DFT results

According to SevenNet-l3i5 (machine-learned potential), SrLaRh (space group Cmcm) has a Debye temperature from elastic wave velocities of 148.0 K. According to PBEsol, tetragonal Ti2Ta2NbWCo2 (space group P-4m2) (periodic 1/1 multilayer) has a Debye temperature from elastic wave velocities of 365.5 K. According to MACE-MPA-0 (machine-learned potential), orthorhombic ordered Hf1.5Ti1.5Al (space group Pmm2) (periodic 1/1 multilayer) has a Debye temperature from elastic wave velocities of 318.1 K. According to PBEsol, AuAlSn (space group P42/mmc) (1 + 1 superlattice) has a Debye temperature from elastic wave velocities of 163.3 K. According to PET-OMat-S (machine-learned potential), trigonal ordered Mo0.5W0.5Al5 (space group P312) (periodic 1/1 multilayer) has a Debye temperature from elastic wave velocities of 597.8 K. At the MACE-MPA-0 (machine-learned potential) level, orthorhombic CoAgPtNiAl4 (space group Pmmm) (periodic 1/1 multilayer) shows a Debye temperature from elastic wave velocities of 361.5 K. At the PET-OMat-S (machine-learned potential) level, tetragonal NiPtCu6 (space group I4mm) (periodic 1/1 multilayer) shows a Debye temperature from elastic wave velocities of 330.9 K. At the PET-OMat-S (machine-learned potential) level, cubic ordered Mo3Mg0.5Cd0.5 (space group Pm-3) (periodic 1/1 multilayer) shows a Debye temperature from elastic wave velocities of 234.0 K. At the PET-OMat-S (machine-learned potential) level, rhombohedral Hf3Nb3Sn2 (space group R32) (periodic 1/1 multilayer) shows a Debye temperature from elastic wave velocities of 219.0 K. According to SevenNet-l3i5 (machine-learned potential), orthorhombic PbCu2O3 (space group Pmmn) has a Debye temperature from elastic wave velocities of 203.2 K. According to MACE-MPA-0 (machine-learned potential), TaFe2Ni2Zn (space group Imm2) (1 + 1 superlattice) has a Debye temperature from elastic wave velocities of 395.3 K. At the SevenNet-0 (machine-learned potential) level, Pd5Ru (space group Cmmm) shows a Debye temperature from elastic wave velocities of 264.2 K. At the PBEsol level, Pd2AlGa (space group P4/mmm) (1 + 1 superlattice) shows a Debye temperature from elastic wave velocities of 289.8 K. According to PET-MAD-S 1.6 (machine-learned potential), LaLuV2O8 (space group I-4m2) (1 + 1 superlattice) has a Debye temperature from elastic wave velocities of 375.1 K. At the PBEsol level, tetragonal Zr3Ru2Ir (space group P4/mmm) shows a Debye temperature from elastic wave velocities of 326.9 K. According to SevenNet-0 (machine-learned potential), Co2PtCu3 (space group Amm2) has a Debye temperature from elastic wave velocities of 295.5 K. According to PET-MAD-S 1.6 (machine-learned potential), Ag2ScInS4 (space group I-4) (1 + 1 superlattice) has a Debye temperature from elastic wave velocities of 173.3 K. At the r2SCAN level, orthorhombic LaYOs4 (space group Pmma) (periodic 2/2 multilayer) shows a Debye temperature from elastic wave velocities of 153.9 K. According to PET-OMAD-S (machine-learned potential), orthorhombic HfIrSi (space group Pnma) has a Debye temperature from elastic wave velocities of 345.5 K. In the lab, it shows a Debye temperature of 323 K (orthorhombic Co2Si-type, ceramic, calorimetric, low-temperature heat capacity). According to PBEsol, orthorhombic VMoNi4 (space group Pmmm) (periodic 1/1 multilayer) has a Debye temperature from elastic wave velocities of 492.5 K. According to PET-MAD-S 1.6 (machine-learned potential), monoclinic Ti2NbMo3 (space group C2/m) has a Debye temperature from elastic wave velocities of 347.6 K. According to EAM (force field), Fe2Co2PtNi (space group P6mm) (1 + 1 superlattice) has a Debye temperature from elastic wave velocities of 290.5 K. At the PBEsol level, orthorhombic Zr2CN (space group Pmmm) (periodic 3/3 multilayer) shows a Debye temperature from elastic wave velocities of 719.0 K. At the PBEsol level, tetragonal Ba2Pt2InSnGe4 (space group P4mm) (periodic 1/1 multilayer) shows a Debye temperature from elastic wave velocities of 237.1 K.